Simulation summary

crystal  space group  system  functional  average volume per atom [A^3/atom]  experiment
Ta2Nb2Mo3Pt  #47  -  DFT-r2SCAN  17  -
Ba2LaNbO6  #12  +2% [010] uniaxial strain  DFT-r2SCAN  16  unstrained Ba2LaNbO6 (C2/m): volume = 16.10 Å³/atom (diffraction)
Li2LaLuTe4  #10  -  PET-MAD-S 1.6 (machine-learned potential)  29  -
WRh4Al3  P4/mmm  -  DFT-PBEsol  13  -
PtPdGe4  P4/mmm  -  DFT-r2SCAN  18  -
Ti2TaW3  Cmmm  -  DFT-PBEsol  16  -
CaMg7O8  #156  -  DFT-r2SCAN  12  -
InSb  -  +2.4% [001] uniaxial strain  DFT-PBEsol  35  unstrained InSb (F-43m): volume = 33.85 Å³/atom (diffraction)
Ti4TaC4  #87  -  DFT-PBEsol  11  -
YScIn2N4  #166  at p = 5 GPa  MACE-MPA-0 (machine-learned potential)  13  -
double perovskite Ba2LuBiO6  -  -  DFT (LDA)  15  -
Ca2SSe  R-3m  -0.75% uniaxial strain along [0001]  PET-MAD-S 1.6 (machine-learned potential)  25  -